Crystal, Symmetry, Case, Method, V/N [Å3/atom], experimental value
Cu5AgP2, P4/nmm, -, r²SCAN+rVV10, 13.5, -
PdSi6, C2/m, -, r2SCAN meta-GGA, 19.3, -
Cs6Ba2CaI12, R-3, -, r2SCAN meta-GGA, 52.1, -
NbAl2C3, R3m, -, r²SCAN+rVV10, 11.3, -
Mn2NiGa, I4/mmm, -, r2SCAN meta-GGA, 13.0, -
Bi2NiO5, P21/c, -, r²SCAN+U+rVV10, 13.9, -
alpha-SnS, Pnma, -, r²SCAN+rVV10, 24.6, volume 24.54 Å³/atom (diffraction)
CaCu4O3, Pmma, -, r2SCAN meta-GGA, 11.8, -
SrRh5Ge3, P63/m, non-spin-polarized, r2SCAN meta-GGA, 16.2, -
Sr3Tm2Si5, Cmcm, -, r2SCAN meta-GGA, 24.4, -
TaCO4, R-3, -, r2SCAN meta-GGA, 15.0, -
La2GeTe4, Pbam, -, r²SCAN+rVV10, 33.4, -
Y2TiO2N2, R3m, -, r2SCAN meta-GGA, 13.2, -
Bi2FePdO6, P21/c, -, r²SCAN+U+rVV10, 12.3, -
WN2, Pn-3m, -, r2SCAN meta-GGA, 13.3, WN2 (R-3m): volume 13.18 Å³/atom (diffraction)
LaYCrO6, P-1, -, r2SCAN meta-GGA, 13.3, -
ScMgCu4, F-43m, -, r2SCAN meta-GGA, 14.3, -
BaCaNi3Ge2, Pmma, -, r2SCAN meta-GGA, 20.0, -
Sn2VO6, Amm2, -, r²SCAN+U+rVV10, 11.4, -
Nb3Mn3BeSiP, P-6, -, r2SCAN meta-GGA, 13.8, -
IrAsS3, Pnma, -, r²SCAN+rVV10, 21.4, -
Sc2Au3P4, P1, -, r²SCAN+rVV10, 19.2, -
HfNi4As4, P21/m, -, r²SCAN+rVV10, 14.5, -
YSc4N5, P4/nmm, -, r2SCAN meta-GGA, 12.1, -
Ge2Bi5, Imma, -, r²SCAN+rVV10, 32.7, -
TaMnAl, Imma, -, r2SCAN meta-GGA, 14.9, -
Ta7MnC8, Fm-3m, -, r2SCAN meta-GGA, 11.0, -
PaReN3, Pnma, -, r2SCAN meta-GGA, 11.8, -
LaBiZnO4, P4/nmm, -, r²SCAN+rVV10, 16.3, -
IrV2O5, P4/mmm, -, r²SCAN+U, 11.0, -
Ba3HfO5, P4/mmm, -, r2SCAN meta-GGA, 18.0, -
willemite-II Si3N4, -, -, r2SCAN meta-GGA, 9.6, Si3N4 (P63/m): volume 10.42 Å³/atom (diffraction)